Simulation summary

Task: estimate the r²SCAN result for TiGeO4 [Cmmm].
Answer: r2SCAN-BTE phonon thermal conductivity at room temperature, maximised over all directions 27.62 W m-1 K-1

Task: estimate the HSE06 result for SnAlCuSe4 [I-4] (temperature: 300).
Answer: lattice thermal conductivity along the most conductive direction at room temperature from the Boltzmann transport equation with HSE06 5.94 W m-1 K-1, direction-averaged LTC in the isotopically pure limit at room temperature (phonon BTE at the HSE06 level) 4.84 W m-1 K-1, 4-phonon scattering normalised by total scattering for heat-transporting modes at room temperature (phonon Boltzmann equation, HSE06 hybrid DFT) 10.9 %, Λ at κ_cum/κL = 0.5 (HSE06 phonon BTE, 300 K) 128.0 nm, κL along a at room temperature (HSE06, BTE) 4.19 W m-1 K-1 and κ_lat along the b axis at room temperature from the phonon Boltzmann equation in HSE06 4.19 W m-1 K-1

Q: What does r2SCAN, with independent particles give for Heusler GaTaNi2?
A: The film extinction coefficient at 248 nm is 3.12 and the Re(ñ) of the film at 248 nm is 2.06.

Q: What does r²SCAN give for the Pt3ZnO6(111) surface [Cmmm] (remark: may be polar)?
A: The surface energy σ is 1.86 J m-2.

Experimentally, ZrGe2 (Cmcm) has a volume of 17.78 Å³/atom (diffraction).
Task: estimate the a learned potential, at 300 K with vibrations, on a structure that the potential relaxed and DFT didn't result for ZrGe2 [Cmcm].
Answer: V(300 K) from an ML potential including phonons 18.09 Å^3/atom

Q: What does r²SCAN give for ordered Zr0.8Ti0.2N [R-3m]?
A: The net magnetic moment μ is 0.00 μB/atom.

Task: estimate the r²SCAN result for Zr6NiBi2 [P-62m].
Answer: cell volume per atom 22.2 Å^3/atom

Q: What does HSE06 give for MoY3O6 [R-3]?
A: The formation energy per atom is -3.21 eV/atom.

Q: What does r2SCAN+rVV10 give for Ti3NbC4 [Cmmm]?
A: The theoretical density is 5.69 g/cm^3, the energy above the lowest-energy combination of other phases is 1 meV per atom, the atomization energy per atom is 7.50 eV/atom and the Fermi-level density of states is 0.22 per eV per atom.

Q: What does r2SCAN+rVV10 give for the In2Cu2SiS6(11-1) surface [Cc]?
A: The surface energy σ is 0.50 J m-2.

Task: estimate the HSE06+D3 result for LaI2Br [Cmc21].
Answer: cell volume per atom 34.3 Å^3/atom

Q: What does HSEsol give for chalcopyrite InAgS2 [I-42d]?
A: The static dielectric constant ε0 is 8.8.

Q: What does Boltzmann equation in the hybrid HSE06, with Nb's mass set to 180.9 give for baddeleyite-type NbON (temperature: 300, grain: 20, mass of: Nb, mass: 180.9)?
A: The off-diagonal share of the phonon thermal conductivity at room temperature in an HSE06 BTE calculation with the mass of one atomic species changed is 1.57 %, the proportion of heat-carrying phonon scattering due to 4-phonon interactions at room temperature (Peierls-Boltzmann equation, HSE06 hybrid functional, one element assigned a different mass) is 2.8 %, the phonon mean free path at 50% cumulative lattice thermal conductivity at room temperature (BTE, HSE06, one element's mass changed) is 54.5 nm, the κ_lat(300 K) along the a axis from the BTE with HSE06 force constants and mass substitution on one element is 19.75 W m-1 K-1, the κph,b (300 K, HSE06 BTE, modified mass for one atomic species) is 20.88 W m-1 K-1 and the lattice thermal conductivity along the c axis at room temperature (BTE, HSE06) with the atomic mass of one element altered is 19.42 W m-1 K-1.

Task: estimate the r²SCAN result for the Zr2S(010) surface [Pnnm].
Answer: surface energy σ 1.49 J m-2

Q: What does r2SCAN+rVV10 give for Al3BaSi [I4mm]?
A: The rigidity modulus is 40 GPa and the elastic modulus (E) is 98 GPa.

When MnO2 (I4/m) is measured, the thermal conductivity is 0.65 W/(m K) (α, 300 K, n-type, hydrothermally synthesized sample).
Task: estimate the Boltzmann equation in r2SCAN+U result for alpha-MnO2 (remark: without scattering by spins).
Answer: ratio of maximum to minimum directional lattice thermal conductivity at room temperature from the Boltzmann transport equation with r2SCAN+U 3.09, r2SCAN+U BTE phonon thermal conductivity κph in the direction of poorest heat conduction at room temperature 35.97 W m-1 K-1 and r2SCAN+U direction-averaged lattice thermal conductivity κL at room temperature 61.0 W m-1 K-1

Task: estimate the HSE06, on the structure from r2SCAN+U result for CuHgMn2O6 [C2/m].
Answer: clamped-ion dielectric permittivity ε(∞) 5.11

Q: What does HSE06 give for La2GaP [Cmcm]?
A: The computed band gap is 0.00 eV.

Q: What does r²SCAN give for MoTi4Se4 [I4/m]?
A: The net magnetic moment μ is 0.00 μB/atom.

Task: estimate the r2SCAN+U result for Pb2Ti4O9F2 [C2/m].
Answer: rigidity modulus 61 GPa and elastic modulus (E) 158 GPa

Task: estimate the r2SCAN+rVV10 result for In2CuBa8 [C2/m].
Answer: bulk modulus B 15 GPa

Task: estimate the r²SCAN result for Ag2P3 [C2/m].
Answer: electron-phonon coupling strength calculated with r2SCAN at a hole concentration of 0.05 per atom 0.23, logarithmic average phonon frequency ω_log at 0.05 holes per atom in r2SCAN 10.2 meV, anisotropic Tc at a doping of 0.05 holes per atom (r2SCAN) 0.0 K and r2SCAN superconducting transition temperature at a doping of 0.05 holes per atom 0.0 K

Q: What does r2SCAN+rVV10 give for AgPN2 [I-42d]?
A: The net magnetic moment μ is 0.00 μB/atom.

Q: What does r2SCAN+rVV10 give for BeLi2SiS4 [Pc]?
A: The cell volume per atom is 17.7 Å^3/atom.